First-principles data

With DFT (PBE), we obtain for the IrCuAl3 (11-20) surface (P3m1) (8.4 Å film) a work function Φ of 4.64 eV.
Calculations on a N_O center in anti-CdCl2-type Cs2O (8.33% N) with DFT (PBEsol) yield an a-axis lattice constant of 4.143 Å, a c-axis length of 20.85 Å, an average nearest-neighbor distance at the 6-coordinate dopant site of 2.914 Å and a lattice volume change on a per-atom basis of 1.951 %.
With PW91, we obtain for the CrSi2 (1 1 0) surface (I4/mmm) (10.9 Å film) (remark: doubtful) a density of states N(E) averaged over approximately E_F ± 0.2 eV of 0.616 states/eV per atom.
With DFT (PBEsol), we obtain for the WMoSi4 (0 1 0) surface (Cmmm) (3.9 Å film) an E_surf of 2.63 J/m2.
With PBEsol+SOC, we obtain for a (10-10) thin film of BaCl2 (about 14 Å thick) an electron affinity of 2.27 eV.
Calculations on an In_Sn center in ZnSnO3 (R32) (1 in 8) with DFT (PBEsol) (remark: doubtful: the moment doesn't fit the electron count, so bands are partly filled on this k-mesh) yield a net spin magnetic moment per cell of 0.869 μB and a largest on-site spin moment of 0.071 μB.
With PBE+D3(BJ), we obtain for the CdHgZnS3 (0 1 0) surface (Imm2) (4.0 Å film) a VBM depth below vacuum of 5.58 eV.
Calculations on Co substituting for Cu (12-fold site) in Cu2Sb (P4/nmm) (under -1.5% of biaxial strain in the (001) plane, 1 in 16) with DFT (PBE) yield an a-axis lattice constant of 3.972 Å, a c-axis length of 6.195 Å, an average nearest-neighbor distance at the 12-coordinate dopant site of 2.688 Å and a lattice volume change on a per-atom basis of -0.683 %.
Calculations on CuPt-ordered AlGaAs2 with PET-OMAD-S (machine-learned potential) yield a V/N of 22.8 Å^3/atom.
Calculations on the rock salt InN (0 0 1) surface (9.3 Å film) with DFT-LDA (remark: doubtful) yield a work function Φ of 4.59 eV.
Calculations on the ScInAl2N4 (11-20) surface (P3m1) (8.3 Å film) with DFT (PBEsol) yield a calculated minimum direct band gap of 1.436 eV.
Calculations on a Ga_Ge center in GeSi3C3Sn (P3m1) (1 in 4) with SCAN yield a density of states N(E) averaged over approximately E_F ± 0.4 eV of 0.125 states/eV per atom.
With rev-vdW-DF2, we obtain for a two-dimensional crystal of Ge2SSe (Pmc2_1) (2 layers) (remark: doubtful) a VBM depth below vacuum of 4.77 eV. As measured, Ge2SSe (alloy, Pnma) has an ionisation energy of 5.6 eV (XPS).
With r2SCAN+D3(BJ), we obtain for Bi2Te3 (R-3m) a calculated VBM–CBM gap of 0.45 eV. In the lab, it shows a band gap of 0.15 eV (0 K).
Calculations on a H_O center in CsOs2O6 (I4_1/amd) (1 in 24) with DFT (r2SCAN) (remark: doubtful) yield a substitution energy E_sub of 2.34 eV.
With SevenNet-l3i5 (machine-learned potential), we obtain for CuPt-ordered In2PAs (R3m) an E_form of -0.23 eV/atom.
Calculations on Ba2SrTi3O9 (P-3m1) with SevenNet-0 (machine-learned potential) yield a V/N of 12.9 Å^3/atom.
With DFT-LDA, we obtain for a sheet of Sn2Ge2TeSe7 (remark: doubtful) a work function Φ of 5.87 eV.
With DFT (PBEsol), we obtain for the (11-20) surface of CuInO2 (P3m1) (5.1 Å film) an E_surf of 0.75 J/m2.
With DFT (PBEsol), we obtain for a P_i[0] center in Ga2AlNP2 (Imm2) (30-atom cell) a net spin magnetic moment per cell of 0.984 μB and a largest on-site spin moment of 0.194 μB.
With DFT (PBEsol), we obtain for an Ag_Cu center in Au3CuNi2Sn2 (Amm2) (1 in 4) a density of states N(E) averaged over approximately E_F ± 0.4 eV of 0.516 states/eV per atom.
With PBE+D3, we obtain for a two-dimensional crystal of InSbSe2Te (remark: doubtful) an electron affinity of 4.43 eV.
Calculations on YNbO4 (P2/c) with SCAN (remark: doubtful: it includes the strain energy of another functional's geometry) yield an E_form of -3.44 eV/atom.
With revTPSS, we obtain for a two-dimensional crystal of In3Ga3Se4Te2 (Cm) (1 layer) a direction-averaged hole mass m_h (harmonic mean) of 0.271 m_e.
Calculations on MoW2VS8 (Pmm2) with GFN1-xTB (tight binding) (remark: doubtful: it relaxed to a cell whose proportions differ from the given one's by over 8%) yield a density of states N(E) averaged over approximately E_F ± 0.4 eV of 0.383 states/eV per atom, a Voigt–Reuss–Hill shear modulus of 26.08 GPa, an E_VRH of 67.16 GPa, a Γ-point frequency of the computational cell's topmost phonon branch of 434.7 cm^-1, a formation energy referenced to the Pmm2 phases of W3VS8 and Mo3VS8 of -6.388 meV per atom and a Poisson's ratio from the Hill-averaged bulk and shear moduli of 0.287.
Calculations on Al substituting for Zn (site 1 of 3) in 6H-ZnSe (P63mc) (1 in 18) with PET-OMat-S (machine-learned potential) yield a substitution energy E_sub of 0.42 eV.
Calculations on the (110) surface of MoB4 (Immm) (10.1 Å film) with DFT-LDA yield a work function Φ of 5.32 eV.
With SevenNet-l3i5 (machine-learned potential), we obtain for the RuCoGeSi (1 0 0) surface (P2_1) (13.9 Å film) an E_surf of 1.73 J/m2.
With DFT (r2SCAN), we obtain for a (11-20) slab of silver subfluoride (Ag2F) (P-3m1) (4.4 Å film) a work function Φ of 4.27 eV.
Calculations on a Sn_As center in InAlAs2 (P-3m1) (12.5% Sn) with DFT (PBEsol) yield a density of states N(E) averaged over approximately E_F ± 0.4 eV of 0.365 states/eV per atom.
With DFT (PBEsol), we obtain for W2Mo3 (C2/m) a shortest nearest-neighbor distance of 2.718 Å.
Calculations on the WGeSi (1 0 0) surface (C2/m) (16.0 Å film) with DFT (r2SCAN) yield a work function Φ of 4.63 eV.